First-principles data

Calculations on CaLa2Ni6 (P6/mmm) with r²SCAN yield a compression modulus of 89 GPa.

With r²SCAN, we obtain for Zr2Cu2Al (Cmmm) an atomic volume of 16.9 Å^3/atom.

With r²SCAN+rVV10, we obtain for the (111) surface of BaSc2Te4 (Pnma) an E_surf of 0.67 J/m2.

With the study of doping limits (r²SCAN+rVV10, against HSE06's band edges), we obtain for Ag2MgGeSe4 (I-4) a CBM energy minus n-type Fermi-level pinning energy of 0.409 eV and a VBM-referenced Fermi energy at the hole-doping limit of 0.30 eV.

Calculations on the (100) surface of Cu3Au2 (P4/m) with r²SCAN yield a workfunction of 4.70 eV.

Calculations on calcite-type gallium borate with r²SCAN+rVV10 yield an atomic volume of 8.5 Å^3/atom. In experiments on it, the volume is 8.53 Å³/atom (100 K, diffraction).

Calculations on Ag3CuS2 (I41/a) with DD-r²SCANH with spin-orbit coupling yield a theoretical bandgap energy of 2.00 eV. In experiments on Ag3CuS2 (jalpaite, I41/amd), the band gap is 1.05 eV (298 K, direct).

With r²SCAN+rVV10, we obtain for La4NiSn8 (Pmm2) a ρ of 7.22 g/cm^3, a formation energy with respect to competing phases of 15 meV atom⁻¹, a cohesive energy of the solid of 4.56 eV/atom and a density of states at the Fermi level of 0.36 per eV per atom.

Calculations on PtSeS (11-20) (P3m1) with RPBE (remark: on (11−20), C next to Pt, O to Se) yield a dissociative adsorption barrier of gas-phase CO2 (RPBE) of 1.797 eV.

With r²SCAN+U, we obtain for Li2CoTi4O4(PO4)4 (P1) a ρ of 3.42 g/cm^3 and a formation energy with respect to competing phases of 6 meV atom⁻¹.

With r²SCAN, we obtain for Hf8Zr4CN7 (R3m) (non-spin-polarized) a formation energy from the elements of -1.53 eV/atom.

Calculations on a dilute solid solution of copper in Hf5MoN6 (C2/m) with r²SCAN yield a ΔH_sol(Cu) of 0.11 eV, a Cu dissolution enthalpy under solute-saturated conditions of 0.11 eV, a Cu solute misfit volume ΔV of -0.8 Å³ and a solution enthalpy difference (at saturation minus from the element) of 0.00 eV.

With r²SCAN+U, at the ground state's structure, we obtain for Ba2LaSbO6 (R-3) a predicted Ce³⁺ 5d level position below the host CBM of 0.09 eV.

With r²SCAN+rVV10, we obtain for Sc3Se2S (Immm) a shear modulus μ of 51 GPa and a Young modulus of 130 GPa.

With r²SCAN, we obtain for the (100) surface plane of vanadium antimonate (VSbO4) (I4_1md) an E_surf of 0.89 J/m2.

With HSE, we obtain for BaCa7Sn16O40 (Fmm2) an atomic volume of 14.4 Å^3/atom.